Simulation summary

SrLi$_2$B$_{14}$ (P4/mbm, #127); DFT-r2SCAN; ΔE$_f$: -0.30 eV/atom
V$_2$Mg$_{21}$O$_{24}$ (P2/m, #10); r²SCAN+U; highest magnetic moment on any atom: 1.53 μB; μ_0M_s: 0.00 T; lowest energy among non-FM spin configurations, referenced to FM: -38 meV per magnetic atom
chalcopyrite Ga$_{0.5}$Al$_{0.5}$As; DFT-r2SCAN; mass per unit volume: 4.49 g/cm³; cohesive energy: 3.58 eV/atom
ordered In$_{0.25}$Ga$_{0.75}$As (I-42m, #121), (102) surface; r²SCAN+rVV10; ionization potential: 5.16 eV
AsO2 (P21); r²SCAN+rVV10; cell volume per atom: 15.3 Å³ per atom; vs experiment: AsO2 (Pnma): volume = 13.63 Å³/atom (diffraction)
LaNi2Ir3 (Amm2); DFT-r2SCAN; bulk modulus K: 206 GPa
Pb$_5$Rh$_2$LiK (I4/mcm, #140), face: (0 0 1); r²SCAN, with faces that a learned potential relaxed and DFT didn't; energy of formation of a 5 nm nanocrystal based on surface slabs optimised with an ML potential instead of DFT: -0.081 eV/atom
Ba2ThSb2O (Immm, #71); r²SCAN+rVV10; mass per unit volume: 6.32 g/cm³; decomposition energy ΔE$_d$ (compound minus competing phases): 222 meV per atom; cohesive energy: 4.98 eV/atom; total DOS at the Fermi energy: 0.02 per eV per atom
V$_2$MnTe$_3$ (P6$_3$/mcm, #193); DFT-r2SCAN; mass per unit volume: 6.33 g/cm³; decomposition energy ΔE$_d$ (compound minus competing phases): 24 meV per atom; cohesive energy: 3.83 eV/atom
Lu2SeS2 (Immm); r²SCAN+rVV10; elastic shear modulus: 35 GPa; modulus of elasticity: 87 GPa
PtNiP$_4$ (P2$_1$/c, #14); r²SCAN+rVV10; mass per unit volume: 7.20 g/cm³; decomposition energy ΔE$_d$ (compound minus competing phases): 27 meV per atom; cohesive energy: 4.80 eV/atom
PtRbCs (P6$_3$/mmc, #194), (0001) surface; r²SCAN+rVV10 (remark: may be polar); surface energy per unit area: 0.45 J m⁻²
ZnBe3Se4 (Pmn21), (230) surface; r²SCAN+rVV10; surface energy per unit area: 0.60 J m⁻²
sulvanite-type TaCu$_3$Te$_4$; DFT-r2SCAN; cell volume per atom: 26.5 Å³ per atom
GdKF$_4$ (Pnma, #62); DFT-HSE06; computed min. direct gap: 9.50 eV
Pt$_7$Ru$_8$FeVSc$_{15}$ (R3m, #160); DFT-r2SCAN; cell volume per atom: 16.6 Å³ per atom
ZrRh2SnSb2 (P-4m2), (001) surface; the study of adsorption in HSE06 (starting from r²SCAN+rVV10's structures); energy of hydrogen adsorption with the Heyd–Scuseria–Ernzerhof (HSE06) functional: -0.21 eV
Al$_3$Pt$_{17}$Fe$_{10}$ (P-1, #2); DFT-r2SCAN; ΔE$_f$: -0.45 eV/atom
Mg30SnTe32 (P-43m), (110) surface; r²SCAN+rVV10 (remark: may be polar); surface energy per unit area: 0.46 J m⁻²
SnPbGe$_2$Se$_4$ (Pm, #6), H interstitial; the study of a defect in HSE06 (with r²SCAN+rVV10's lattice and size correction); HSE06 ΔE$_{form}$(H_i, q = +1) at the top of the valence band with the chemical potential taken from H$_2$ gas: 0.59 eV
KAg23Ni7InF48 (P1); r²SCAN+U; elastic shear modulus: 13 GPa; modulus of elasticity: 38 GPa
TiWCo6 (Fm-3m); DFT-r2SCAN; ΔE$_f$: -0.01 eV/atom
BaSnN2 (Cmce); DFT-HSE06; computed VBM–CBM gap: 1.95 eV
W$_2$TlCs$_3$S$_8$ (Pc, #7); HSE06+D3; cell volume per atom: 30.6 Å³ per atom
CrAlO$_3$ (P6$_3$/mmc, #194), (0001) surface; DFT-r2SCAN; surface energy per unit area: 1.63 J m⁻²
GaNi$_2$Co$_3$ (C2/m, #12), (001) surface; DFT-r2SCAN; surface energy per unit area: 1.66 J m⁻²
V$_2$Sr$_2$AsO$_3$ (P2/c, #13); r²SCAN, for its lowest face; γ$_s$: 1.10 J m⁻²; workfunction ϕ: 3.20 eV
scheelite-type WBaO$_4$ (I4$_1$/a, #88); r²SCANh; computed VBM–CBM gap: 6.17 eV
Al$_6$ZnRu$_5$ (Immm, #71); DFT-r2SCAN; elastic shear modulus: 113 GPa; modulus of elasticity: 284 GPa
Ba3HgNb2O9 (P-3m1); DFT-r2SCAN; mass per unit volume: 7.00 g/cm³; decomposition energy ΔE$_d$ (compound minus competing phases): 32 meV per atom; cohesive energy: 5.80 eV/atom
NiLuAs (Pnma, #62); DFT-r2SCAN; cell volume per atom: 16.4 Å³ per atom
TiSeS (P6$_3$mc, #186); r²SCAN+rVV10; cell volume per atom: 20.6 Å³ per atom